{"formula": "CuSrSF", "sg": "P4/nmm, #129", "case": "As incorporated on the S sublattice (AsS), 1 out of 8", "experiment": "undoped CuSrSF (P4/nmm): band gap 3.1 eV", "xc": "hybrid DFT (HSE06)", "theoretical widest gap in the density of states around EF [eV]": 2.127, "theoretical gap between the highest occupied and lowest unoccupied levels [eV]": 0.000, "largest local spin magnetic moment μ_spin [μ_B]": 0.184}
{"formula": "Mg5S4Se", "sg": "I4/mmm, #139", "case": "Ca incorporated on the Mg sublattice (CaMg) (next to 2 S and 4 Se), 1 out of 25", "xc": "DSH", "theoretical widest gap in the density of states around EF [eV]": 4.106, "theoretical gap between the highest occupied and lowest unoccupied levels [eV]": 4.106}
{"formula": "SnAu2Cs2S4", "sg": "C2/c, #15", "xc": "r2SCAN+rVV10", "theoretical widest gap in the density of states around EF [eV]": 2.329, "theoretical gap between the highest occupied and lowest unoccupied levels [eV]": 2.329}
{"formula": "GaI2", "sg": "C2/m, #12", "xc": "HISS", "theoretical widest gap in the density of states around EF [eV]": 2.192, "theoretical gap between the highest occupied and lowest unoccupied levels [eV]": 2.192}
{"formula": "GaZnAgTe3", "sg": "Cm, #8", "case": "Pb incorporated on the Ga sublattice (PbGa), doped with 25% lead", "xc": "hybrid DFT (HSE06)", "theoretical widest gap in the density of states around EF [eV]": 0.428, "theoretical gap between the highest occupied and lowest unoccupied levels [eV]": 0.000}
{"formula": "SnCdNa2Cl6", "sg": "R3, #146", "case": "neutral Cu at an interstitial site (Cu_i), supercell size: 30 atoms", "xc": "DFT-PBEsol", "theoretical widest gap in the density of states around EF [eV]": 1.257, "theoretical gap between the highest occupied and lowest unoccupied levels [eV]": 0.000}
{"formula": "CdY2Se4", "sg": "I41/amd, #141", "xc": "HISS", "theoretical widest gap in the density of states around EF [eV]": 1.867, "theoretical gap between the highest occupied and lowest unoccupied levels [eV]": 1.867}
{"formula": "In7PbO12", "sg": "P1", "case": "close pair", "xc": "hybrid DFT (HSE06)", "theoretical widest gap in the density of states around EF [eV]": 1.266, "theoretical gap between the highest occupied and lowest unoccupied levels [eV]": 1.266}
{"formula": "In3Sc2YN6", "sg": "Pmm2, #25", "xc": "revM06", "theoretical widest gap in the density of states around EF [eV]": 4.218, "theoretical gap between the highest occupied and lowest unoccupied levels [eV]": 4.218}
{"formula": "fergusonite NbLaO4", "sg": "C2/c, #15", "experiment": "band gap 4.35 eV (monoclinic fergusonite, powder, UV-vis diffuse reflectance)", "xc": "DFT (r2SCAN)", "theoretical widest gap in the density of states around EF [eV]": 4.322, "theoretical gap between the highest occupied and lowest unoccupied levels [eV]": 4.322}
{"formula": "Zn5Cd5S8Te2", "sg": "P1, #1", "case": "Sb incorporated on the Cd sublattice (SbCd) (site 5 of 5), 1 out of 10", "xc": "DD-r2SCANH", "remark": "doubtful", "theoretical widest gap in the density of states around EF [eV]": 1.279}
{"formula": "Tl4SiS4", "sg": "Cc, #9", "case": "Cd incorporated on the Tl sublattice (CdTl) (site 1 of 4), doped with 12.5% cadmium", "experiment": "undoped Tl4SiS4 (phase not stated): band gap 2.2 eV", "xc": "DFT (r2SCAN)", "theoretical widest gap in the density of states around EF [eV]": 1.044, "theoretical gap between the highest occupied and lowest unoccupied levels [eV]": 0.000}
{"formula": "Mn2MgCl6", "sg": "C2/m, #12", "case": "neutral vacant Cl site (VCl) (next to 3 Mn), supercell size: 36 atoms", "xc": "r2SCAN+rVV10", "remark": "not the ground state", "theoretical widest gap in the density of states around EF [eV]": 1.410, "theoretical gap between the highest occupied and lowest unoccupied levels [eV]": 1.375}
{"formula": "Cd3Se2Te", "sg": "P31m", "xc": "MGGAC", "theoretical widest gap in the density of states around EF [eV]": 1.664, "theoretical gap between the highest occupied and lowest unoccupied levels [eV]": 1.664}
{"formula": "SnGa2In2O8", "sg": "C2/m, #12", "xc": "hybrid DFT (HSE06)", "remark": "doubtful: it relaxed to a cell whose proportions differ from the given one's by over 8%", "theoretical widest gap in the density of states around EF [eV]": 3.048, "theoretical gap between the highest occupied and lowest unoccupied levels [eV]": 3.048}
{"formula": "Sn4CdMgO6", "sg": "Cm, #8", "xc": "DFT (LDA)", "theoretical widest gap in the density of states around EF [eV]": 1.229, "theoretical gap between the highest occupied and lowest unoccupied levels [eV]": 1.229}